Calculated properties

compound, symmetry, system, theory, remark, result, lab value
clausthalite (PbSe), -, temperature: 300, GGA-PBEsol, -, PBEsol phonon thermal conductivity in the c direction at 300 K from the Boltzmann transport equation 1.90 W/mK, "thermal conductivity 1.7 W/(m K) (lattice part, approximate)"
Ag1 N1 Y3, "Imma, orthorhombic", -, r²SCAN, -, total magnetic moment per atom 0.0 μB per atom, -
As1 Cu1 Te1, "Pnma, orthorhombic", -, r2SCAN+rVV10, -, total magnetic moment per atom 0.0 μB per atom, -
Al1 As1 Ga1 P1, "R3m, rhombohedral", -, r²SCAN, -, atomic volume 22 Å³ per atom, -
S1 Se4 Zn5, "I-4, tetragonal", "temperature: 300, grain: 20, mass of: S, mass: 79.0", "Boltzmann equation in r2SCAN, with S's mass set to 79", -, "r2SCAN Boltzmann-transport lattice thermal conductivity κ_lat at 300 K, averaged over x, y and z, with the mass of one element artificially changed 18.71 W/mK; r2SCAN Boltzmann-transport lattice thermal conductivity κl along the best-conducting direction at 300 K after mass substitution on one element 19.15 W/mK; minimum over directions of the lattice thermal conductivity κl at 300 K from r2SCAN Boltzmann transport with mass substitution on one element 17.81 W/mK; lattice thermal conductivity anisotropy κ_max/κ_min at 300 K with one element's mass changed (BTE, r2SCAN) 1.08; r2SCAN BTE isotope-pure κph at T = 300 K, averaged over directions, with one element assigned a different mass 19.57 W/mK; mean relative phonon linewidth at 300 K (BTE, r2SCAN, one element's mass changed) 0.88 %", -
La2 Mg1 O6 Zr1, "P21/c, monoclinic", -, Boltzmann equation in r2SCAN+U, -, "wave-like tunneling fraction of the lattice thermal conductivity at 300 K from the Boltzmann transport equation with r2SCAN+U 12.36 %; lattice thermal conductivity anisotropy κ_max/κ_min at 300 K (r2SCAN+U, BTE) 1.28; minimum over directions of the lattice thermal conductivity κl at 300 K from Boltzmann transport using r2SCAN with a Hubbard U correction 3.18 W/mK; r2SCAN+U BTE mode-averaged phonon linewidth normalized by frequency at 300 K 2.95 %; average lattice thermal conductivity at 300 K from the Boltzmann transport equation with r2SCAN+U 3.64 W/mK; mean phonon thermal conductivity κph at 300 K and 20 nm grain size calculated using r2SCAN with a Hubbard U correction 1.63 W/mK", -
Ge3 Te4, "Cmmm, orthorhombic", -, HSE, -, calculated bandgap energy 0.0 eV, -
Ga2 In1 N3, "Cmc21, orthorhombic", -, phonons at Γ and the response to a field (r2SCAN), -, total (electronic + ionic) dielectric constant passed to AMSET 11.1; effective POP energy 82 meV, -
Al2 O6 Zn3, "R3m, rhombohedral", -, r²SCAN, -, enthalpy of formation -2.3 eV atom⁻¹, -
Be1 S4 Zn3, "I-42m, tetragonal", -, r²SCAN, -, enthalpy of formation -1.0 eV atom⁻¹, -
As1 Bi3 Te6, "Pm, monoclinic", -, r2SCAN+rVV10, -, atomic volume 33 Å³ per atom, -
Al3 Au1 Nb2, "P4/mmm, tetragonal", -, rev-vdW-DF2, -, enthalpy of formation -0.3 eV atom⁻¹, -
Lu4As2O9, P1, -, r2SCANh, -, static dielectric constant 9, -
Co4 Ga1 Ge3, "R3, rhombohedral", -, r²SCAN, -, largest atomic magnetic moment 0.89 μ_B; magnetisation μ0M 0.36 T; magnitude of the spin polarization at the Fermi level 100 %; E(lowest non-FM order) − E(FM) 15 meV per magnetic atom, -
La4Ti5Si4O22, C2/m, -, r²SCAN, the magnetic order is undecided, largest atomic magnetic moment 0.68 μ_B; magnetisation μ0M 0.00 T; E(lowest non-FM order) − E(FM) -13 meV per magnetic atom, -
Au2 Si2 Th1, "I4/mmm, tetragonal", -, "r2SCAN, for the best-conducting or the mean polarisation", above a zero of ε1 at 1.02 eV that is too damped to count, lowest plasmon excitation energy (polarization-averaged or polarized along the best-conducting direction) 13.86 eV, -
S3 Sn1 Sr1, "Pnma, orthorhombic", -, "AMSET without the carriers' screening of phonons (r2SCAN's bands fitted to HSE06's, with spin-orbit coupling)", -, hole mobility at 900 K (AMSET) 3 cm² V⁻¹ s⁻¹; AMSET power factor S²σ at optimal hole doping at 900 K 6.1 μW/(cm K²); thermoelectric power from AMSET for 10¹⁹ holes/cm³ at 900 K 512 μV/K; p-type zT_max at 900 K for an assumed κ_lat 0.46; AMSET hole mobility along the second-best axis at 900 K 4 cm² V⁻¹ s⁻¹; hole POP scattering rate at 900 K (undoped crystal) 553.6 per ps, -
1T-VSe2, "P-3m1, trigonal", -, r2SCAN+rVV10, -, theoretical density 5.63 g/cm³; energy relative to competing phases 11 meV/atom; E_coh 4.29 eV atom⁻¹; density of states at the Fermi level 0.45 per eV per atom, -
H1 I1 S1 Sr1, "Pnma, orthorhombic", -, the Bethe-Salpeter equation for an X-ray absorption spectrum (on r2SCAN's bands), -, BSE absorption cross-section at the first S K-edge peak 0.21 Mb, -
Ge1 Li2 O3, "Cmc21, orthorhombic", -, HSEsol, -, atomic volume 10 Å³ per atom, volume 10.66 Å³/atom (diffraction)
MoAs14O24, P1, -, "a calculation of effective masses (r2SCAN on HSE06's structure, without spin-orbit coupling)", -, conduction-band density of states effective mass 9.16 m₀; hole density-of-states effective mass 18.69 m₀; minimum CB to CB+1 separation ΔE_min around the CBM 0.16 eV; electron effective mass in the lightest direction 20.93 m₀; absolute CBM offset between spin channels 0.00 eV; interband spacing to the next-higher band at the electron band edge 0.26 eV, -
Cu1 Gd4 Li1 O8, "Cmmm, orthorhombic", -, r²SCAN, -, enthalpy of formation -3.0 eV atom⁻¹, -
Ga2 La1, "P6/mmm, hexagonal", "wavelength: 555, thickness: 200", "PBEsol, from the optical spectrum", -, intraband plasma energy ħω_p 3.88 eV, -
wurtzite ZnO, P63mc, temperature: 300, Boltzmann equation in PBEsol, -, "isotropic average of κph at T = 300 K from the Peierls-Boltzmann equation at the PBEsol level 45.88 W/mK; PBEsol Boltzmann-transport lattice thermal conductivity κl along the lowest-κ direction at 300 K 43.77 W/mK; ratio of κph in the most conductive direction to that in the least conductive (300 K, Boltzmann equation, PBEsol) 1.14; PBEsol-BTE average phonon linewidth normalized by frequency at 300 K 0.75 %; κC/(κP + κC) at T = 300 K (PBEsol phonon BTE) 0.20 %", "thermal conductivity 54 W/(m K) (300 K, handbook value)"